DFT results

| Formula | Space group | Theory | Average volume per atom [Å3/atom] | lab value |
|---|---|---|---|---|
| ruthenium vanadium silicide Ru₂VSi | Fm3̄m, No. 225 | revPBE+D3 | 12.4 | - |
| MnP-type palladium monogermanide | - | PET-OMATPES (a learned potential that was trained on r2SCAN), at its own relaxed structure and not DFT's | 16.1 | volume = 15.75 Å³/atom (diffraction) |
| Heusler SnHfRu₂ | Fm3̄m, No. 225 | revPBE+D3 | 16.1 | - |
| YAG (YAG) | - | DFT-HSE06 | 10.8 | volume = 10.80 Å³/atom (293 K, diffraction) |